DFT results

Q: What does DFT-PBE give for a F substitutional on O in rutile GeO$_2$ in #136 (1 out of 16)?
A: The lattice constant a is 4.535 Å, the lattice constant c is 2.955 Å, the mean distance from the doped site to its 3 nearest neighbours is 2.104 Å and the change in volume per atom is 3.628 %.

Q: What does DFT-PBE give for a Bi substitutional on Si (site 5 of 5) in HfSi$_5$N$_8$ in #6 (1 out of 15)?
A: The lattice constant a is 8.031 Å, the lattice constant b is 3.063 Å, the lattice constant c is 7.864 Å, the mean distance from the doped site to its 4 nearest neighbours is 2.153 Å and the change in volume per atom is 3.495 %.

Task: estimate the DFT-PBE result for ordered Mg$_{0.5}$Cd$_{0.5}$Se in #186.
Answer: lattice constant a 4.316 Å and lattice constant c 14.06 Å

Task: estimate the DFT-r2SCAN result for ordered Ge$_{0.125}$Si$_{0.875}$ in #6.
Answer: lattice constant a 6.363 Å, lattice constant b 3.849 Å and lattice constant c 6.661 Å

Q: What does DFT (LDA) give for a Si substitutional on Ga (site 3 of 3) in ordered GaP$_{0.4}$As$_{0.6}$ in #119 (1 out of 15)?
A: The lattice constant a is 3.904 Å, the lattice constant c is 27.61 Å, the mean distance from the doped site to its 4 nearest neighbours is 2.371 Å and the change in volume per atom is -0.128 %.

Task: estimate the DFT-PBEsol result for a sheet of WS2 (under +0.5% of biaxial strain in its plane).
Answer: lattice constant a 3.162 Å and height between the outermost atoms 3.122 Å

In experiments on ZrNCl (R-3m), a = 3.605, c = 27.672 Å (single crystal, single-crystal X-ray diffraction).
Q: What does PBE+D3(BJ) give for beta-ZrNCl?
A: The lattice constant a is 3.602 Å and the lattice constant c is 27.53 Å.

Experiment gives NiSb (P63/mmc) a = 3.942, c = 5.155 Å (NiAs type).
Q: What does DFT-r2SCAN give for breithauptite (NiSb) in P63/mmc?
A: The lattice constant a is 3.933 Å and the lattice constant c is 5.113 Å.

Q: What does DFT (LDA) give for YNbO4 in P21?
A: The lattice constant a is 5.110 Å, the lattice constant b is 5.146 Å and the lattice constant c is 5.272 Å.

Q: What does DFT-PBEsol give for an O substitutional on N (next to 2 Cr and 4 Hf) in Hf$_4$CrN$_5$ in #87 (1 out of 15)?
A: The lattice constant a is 6.973 Å, the lattice constant c is 4.465 Å, the mean distance from the doped site to its 6 nearest neighbours is 2.318 Å and the change in volume per atom is -0.228 %.

Task: estimate the rVV10 result for an In substitutional on W in ordered W$_{0.5}$Mo$_{0.5}$STe in #156 (1 out of 4).
Answer: lattice constant a 3.457 Å, lattice constant c 13.20 Å, mean distance from the doped site to its 6 nearest neighbours 2.798 Å and change in volume per atom 2.962 %

Task: estimate the DFT-PBE result for a Zn substitutional on Cd (site 3 of 3) in ordered Cd$_{0.6}$Hg$_{0.4}$Te in #8 (1 out of 9).
Answer: lattice constant a 8.091 Å, lattice constant b 4.673 Å, lattice constant c 19.26 Å, mean distance from the doped site to its 4 nearest neighbours 2.712 Å and change in volume per atom -1.349 %